According to GGA-PBEsol, Li3 Na1 S2 [P4̄m2] has an E_f of -1.2 eV per atom.
According to MS-PBEl, Al1 Ga1 Sr1 Te4 [P4/nbm] has an E_f of -0.8 eV per atom.
At the HSE level, GaAl6P4As3 [R3m] (remark: doubtful: it includes the strain energy of another functional's geometry) shows an E_f of -0.6 eV per atom.
At the WC level, Al1 H2 K1 [Cmcm] shows an E_f of -0.3 eV per atom.
At the AM05 level, BaScCuSe3 [Cmcm] (remark: doubtful: it includes the strain energy of another functional's geometry) shows an E_f of -1.5 eV per atom.
According to AM05, In1 Sn1 [P4/mmm] (remark: doubtful: it includes the strain energy of another functional's geometry) has an E_f of 0.0 eV per atom.
At the r²SCAN level, Ag2 Mg1 Se4 Ti1 [I4̄] shows an E_f of -0.9 eV per atom.
At the PET-OMAD-S (machine-learned potential) level, Ca1 N4 Sr1 Ti2 [P4mm] shows an E_f of -1.5 eV per atom.
According to GGA-PBEsol, Cr2GaC [R3m] has an E_f of -0.2 eV per atom.
At the r²SCAN level, GaAlIn2SbAs3 [Pmm2] shows an E_f of -0.4 eV per atom.
At the RPA@r2SCAN level, nickel digermanide [Pnnm] shows an E_f of -0.1 eV per atom.
According to LDA, Nb2CrMo3 [R-3m] has an E_f of 0.1 eV per atom.
At the LDA level, Ru1 Si2 Ti2 [P4/mbm] (remark: doubtful: it includes the strain energy of another functional's geometry) shows an E_f of -0.8 eV per atom.
According to mBEEF, ScIrSn [F-43m] has an E_f of -0.8 eV per atom.
According to WC, Ga4 S1 Se1 Te4 [P1] (remark: doubtful: it includes the strain energy of another functional's geometry) has an E_f of -0.4 eV per atom.
At the r²SCAN level, Al5 Zn3 [R3̄m] shows an E_f of 0.0 eV per atom.
According to r²SCAN, Hg3 S1 Se1 Te2 Zn1 [Cm] has an E_f of -0.3 eV per atom.
At the LDA level, Al1 B1 Ga2 Sb4 [P3m1] (remark: doubtful: it includes the strain energy of another functional's geometry) shows an E_f of 0.1 eV per atom.
At the LDA level, copper germanium selenide [Cc] shows an E_f of -0.2 eV per atom. Experiment gives it a formation enthalpy of -170 kJ/mol, or -0.3 eV per atom (at 298 K, by electromotive force measurements).
At the r²SCAN level, Ca4 O5 Sr1 [C2/m] shows an E_f of -3.2 eV per atom.
According to r²SCAN, Ag4 As4 Au3 Cu1 [I4̄2m] has an E_f of 0.1 eV per atom.
At the PET-OMAD-S (machine-learned potential) level, CsKAg2Te2 [P-3m1] shows an E_f of -0.6 eV per atom.
According to HSE, Al1 S2 Tl1 [I4̄m2] has an E_f of -0.9 eV per atom.
At the OFR2 level, FeB-type LaSi [Pnma] (remark: doubtful: the cell isn't fully relaxed) shows an E_f of -0.8 eV per atom. Measurements on it find a formation enthalpy of -130 kJ/mol, or -0.65 eV/atom (298 K).
At the r²SCAN level, Cu2 Ge1 Hg1 S1 Se3 [Cm] shows an E_f of -0.3 eV per atom.
At the AM05 level, PbSn4SeTe4 [I4mm] shows an E_f of -0.3 eV per atom.
According to rVV10, As1 Bi3 Se2 Te4 [Cm] has an E_f of -0.2 eV per atom.
At the r²SCAN level, Cs1 Ir1 S2 [P3̄m1] shows an E_f of -0.8 eV per atom.
At the r²SCAN level, InGa3As2Bi2 [Amm2] shows an E_f of -0.2 eV per atom.
At the PBEsol+D3 level, Mg1 O6 P3 Rb1 [R3] shows an E_f of -2.0 eV per atom.
At the GGA-PBEsol level, Au1 P1 Sr2 [R3m] shows an E_f of -0.8 eV per atom.
At the MACE-MPA-0 (machine-learned potential) level, V2Mo3 [R-3m] shows an E_f of -0.1 eV per atom.